Computed values

Task: estimate the DFT-r2SCAN result for BaAg₂CuF₈ (I-4) (P = 10 GPa).
Answer: mean density of states in a window of roughly ±0.4 eV centred on EF 0.247 states/eV per atom, spin polarisation in the vicinity of the Fermi level 18.88 % and largest local spin magnetic moment μ_spin 0.704 μB

Task: estimate the MACE-MPA-0 (machine-learned potential) result for Sc₃BiSeO₅ (P2₁/m).
Answer: volume 15.0 Å3/atom

Task: estimate the WC result for Fe₇InN₂ (P4/mmm).
Answer: mean density of states in a window of roughly ±0.2 eV centred on EF 0.952 states/eV per atom, spin polarisation in the vicinity of the Fermi level -46.98 % and largest local spin magnetic moment μ_spin 2.572 μB

Q: What does rMS-RPBEl give for Lu₂HfN₂S₂ (I4/mmm) (remark: doubtful: it includes the strain energy of another functional's geometry)?
A: The formation enthalpy is -1.51 eV/atom.

Q: What does r2SCAN+D3(BJ) give for InAlCl6 (C2) (+1.5% uniaxial strain along [100])?
A: The volume is 24.4 Å3/atom.

Q: What does DFT (LDA) give for Co₆NiTa₂Sn₂ (P3m1)?
A: The mean density of states in a window of roughly ±0.4 eV centred on EF is 1.119 states/eV per atom.

Q: What does DFT-PBEsol give for MgBi2O6 (P-31m)?
A: The lowest zone-center optical phonon frequency (negative if imaginary) is 47.78 cm^-1.

Q: What does MACE-MPA-0 (machine-learned potential) give for Ge₇S₅Se₂ (R-3m) (P = 4 GPa)?
A: The volume is 19.8 Å3/atom.

Task: estimate the DFT-PBEsol result for Ni₅Sn (C2/m) (collinear AFM, moments changing sign from one (010) plane to the next).
Answer: net magnetization 0.00 μ_B/atom

Q: What does PET-OMat-S (machine-learned potential) give for TiMo₂Mn (F-43m)?
A: The lowest zone-center optical phonon frequency (negative if imaginary) is 218.3 cm^-1.

Q: What does revTPSS give for Cu₂CoTiSe₄ (I-42m)?
A: The net magnetization is 0.38 μ_B/atom.

Q: What does DFT-PBEsol give for Mg₅ZnS₂Te₄ (P3m1)?
A: The formation enthalpy is -0.89 eV/atom.

Task: estimate the HSE06@PBE result for cubic LaAlO3 (Pm-3m) (-1% biaxial strain in the (001) plane).
Answer: calculated smallest direct gap 5.198 eV
Measurements on unstrained LaAlO3 (R-3c) find a band gap of 5.6 eV (single crystal, optical measurement).

Task: estimate the DFT-r2SCAN result for LiHSe (lithium hydrogen selenide) (Cc).
Answer: formation enthalpy -0.75 eV/atom

Q: What does DFT-PBEsol give for YSc₂InAs (P4/mmm)?
A: The mean density of states in a window of roughly ±0.2 eV centred on EF is 0.500 states/eV per atom.

Task: estimate the PET-OMAD-S+D3(BJ) (machine-learned potential) result for Cs₂SrTe₂ (Ibam) (remark: without LO-TO splitting).
Answer: highest Γ-point phonon frequency 178 cm^-1

Task: estimate the DFT-r2SCAN result for Mo2Co3Al (Cmmm).
Answer: mean density of states in a window of roughly ±0.2 eV centred on EF 0.694 states/eV per atom

Q: What does DFT-r2SCAN give for Ir₂Ni (P-3m1)?
A: The reflectivity at 589 nm is 75.28 %, the refractive index at a wavelength of 589 nm is 2.494, the optical extinction coefficient at a wavelength of 589 nm is 5.306, the refractive index at a wavelength of 193 nm is 1.010 and the optical extinction coefficient at a wavelength of 193 nm is 1.813.

Q: What does SCAN give for TiSi₂O₆ (C222) (P = 5 GPa) (remark: doubtful)?
A: The electron band mass is 3.14 m_e.

Task: estimate the PET-OMat-S (machine-learned potential) result for Sr₂PI (R-3m) (lattice fixed to that of Sr₂AsI).
Answer: elastic modulus C44 12.28 GPa, Poisson's ratio νH in the Hill approximation 0.226, longitudinal sound velocity vl (polycrystalline) 3.390 km/s, transverse acoustic velocity vT in polycrystalline form 2.018 km/s and Debye temperature from elastic constants 200.0 K

Task: estimate the DFT-HSE06 result for Sc₃GaO (Pm-3m).
Answer: volume 16.3 Å3/atom

Q: What does v2-sregTM give for Y3Pt2AuIn3 (P-62m)?
A: The mean density of states in a window of roughly ±0.2 eV centred on EF is 0.517 states/eV per atom.

Task: estimate the r2SCAN+D3(BJ) result for 2H-NbSe2 (P63/mmc) (+3% uniaxial strain along [1-100]).
Answer: calculated electronic band gap 0.00 eV
In the lab, unstrained NbSe2 (2H, P63/mmc) shows a band gap of 0 eV (a metal, no gap).

Q: What does DFT-HSE06 give for AgC2N3 (Cmcm) (+1% uniaxial strain along [001])?
A: The calculated smallest direct gap is 4.526 eV.